First-principles data

* lutetium copper germanide LuCuGe [P6_3mc]: GGA-PBEsol mean atomic volume 17 A^3/atom
* ordered Cs0.5K0.5BeBr3 [Cm]: r²SCAN formation energy -1.6 eV atom⁻¹
* CdIn2GeN4 [I-42m]: LDA mean atomic volume 14 A^3/atom
* LiZnSO4F [C2/c]: r2SCAN+D3(BJ)-ATM electron band mass 0.53 mₑ
* intermetallic WPtCd [P4/nmm]: MACE-MPA-0 (machine-learned potential) mean atomic volume 17 A^3/atom
* niobium vanadium boride NbVB8 [C2/m]: CHGNet 0.3.0 (machine-learned potential) lowest optical phonon frequency at Γ (imaginary shown as negative) 134.6 cm⁻¹
* lithium lead selenide Li2PbSe3 [Imm2]: SevenNet-0 (machine-learned potential) (remark: doubtful: it relaxed to a cell whose proportions differ from the given one's by over 8%) formation energy -0.7 eV atom⁻¹
* Ga3P2Sb [Imm2]: HSE06 computed band gap E_g 1.4 eV [experimental value: Ga3P2Sb (alloy, F-43m): band gap 1.7 eV (film, spectroscopic ellipsometry)]